First-principles data

compound  space group  system  method  remark  result  experiment
La3LuBiSb3  Amm2  -  HSEsol  -  calculated band gap E_g 0.00 eV  -
LiZnIn2  R-3m  -  AM05  -  electronic DOS in a window of about ±0.2 eV centered on the Fermi energy 0.376 states/eV per atom  -
MnLa2C2  I4/mmm  -  AM05  -  magnetic moment per atom 0.29 μB per atom  -
NbV4Rh  F-43m  -  DFT-r2SCAN  -  calculated band gap E_g 0.00 eV  -
Al2CoCu2  I4/mmm  -  DFT-r2SCAN  -  cell volume per atom 11.9 Å³/atom  -
Hg2Mg2STe3  Pmmm  -  DFT (LDA)  doubtful: it includes the strain energy of another functional's geometry  E_form -0.56 eV per atom  -
Pd2TeSeS2  P1  -  DFT-PBEsol  -  cell volume per atom 21.2 Å³/atom  -
C7H5Br2NO2  P-1  +1% uniaxial strain along [010]  r2SCAN+rVV10  -  hole effective mass (harmonic mean over directions) 2.569 m0; E_strain 0.096 meV atom⁻¹; uniaxial stress (tension positive) 0.269 GPa  -
HfIn2F8  C2/m  -  DFT-PBEsol  doubtful  mean nearest-neighbour (NN) spacing 2.026 Å; conventional unit cell angle β 90.11 °  -
Mg2BeCd3S6  P3m1  -  DD-r2SCANH  -  calculated E_g^dir 3.184 eV  -
ScAlO3  R-3  -  AM05  -  E_form -3.16 eV per atom  -
Ba2MgSeO6  Fm-3m  -  TASK  -  onset energy of strong light absorption (abs. coeff. 10/μm) 7.430 eV; 589 nm reflectivity 10.37 %; 589 nm refractive index 1.950; extinction coefficient at 589 nm 0.000; 193 nm refractive index 2.073; extinction coefficient at 193 nm 0.027  -
Ir3Pd5  P4/mmm  -  DFT-HSE06  doubtful: it includes the strain energy of another functional's geometry  E_form 0.16 eV per atom  -
BaPt3Si  P4/nmm  -  SevenNet-0 (machine-learned potential)  -  E_form -0.77 eV per atom  -
Au4Si2TeSe5  Cm  constrained to the Ag4Si2TeSe5 lattice  DFT-HSE06  -  calculated band gap E_g 0.22 eV  -
HfNb3Co8Ru4  Pm-3m  -  rMS-RPBEl  -  magnetic moment per atom 0.83 μB per atom  -
Pb3CdSe4  Amm2  under 2 GPa  evGW0@PBEsol  -  calculated band gap E_g 0.67 eV  -
Ba3SrGe2O6  P-3m1  -  rMS-RPBEl  -  conduction-band effective mass 0.77 m0  -
ScZrTaO6  P-31c  -  DFT-PBEsol  -  conduction-band effective mass 1.28 m0  -
UAsS  I4/mmm  -  HISS  -  magnetic moment per atom 0.89 μB per atom  UAsS (P4/nmm): saturation moment per atom 0.39 μB (4.2 K, spontaneous moment from easy-axis magnetisation)
C7H6FN3O4S2  P1  -1.2% (001) biaxial strain  B1WC  -  calculated E_g^dir 4.720 eV  -
As2O3  P-42_1c  -  MS2  -  cell volume per atom 16.7 Å³/atom  As2O3 (P21/c): volume 15.41 Å³/atom (diffraction)
HfZr2VN4  C2  FM state  HISS  -  cell volume per atom 11.4 Å³/atom  -
HfSi  P6_3/mmc  -  RPA@r2SCAN  -  E_form -0.06 eV per atom  HfSi (Pnma): formation enthalpy -34 kcal/mol (298 K, listed as formation energy)